Simulation summary

- YIn3O6 (R3, No. 146): r2SCAN+D3(BJ) computed min. direct gap 2.749 eV
- PbTiO2Se (P4mm): HSE computed min. direct gap 1.788 eV
- 2H-gallium antimonide: HSE computed min. direct gap 0.251 eV; vs lab value: GaSb (P63mc): band gap 0.84 eV (nanostructure, monochromated valence EELS onset)
- cubic BaTiO3 (Pm-3m): r²SCAN computed min. direct gap 2.235 eV; vs lab value: band gap 3.41 eV (thermal gap from high-temperature equilibrium conductivity (above 600 C), conductivity minimum vs PO2)
- TlLuTe2 (R-3m): WC computed min. direct gap 1.390 eV
- Si2N2O (disilicon dinitride oxide) (Cmc2_1, No. 36), +2% [100] uniaxial strain, lateral dimensions fixed: GGA-PBE computed min. direct gap 4.684 eV
- wurtzite zinc selenide (P6_3mc, No. 186), (10-10) plane strained biaxially by +2.4%, remaining dimensions unchanged: r²SCAN computed min. direct gap 1.477 eV; vs lab value: unstrained ZnSe (wurtzite, P63mc): band gap 2.8 eV
- AsNbO4 (Cmmm, No. 65): r²SCAN computed min. direct gap 0.723 eV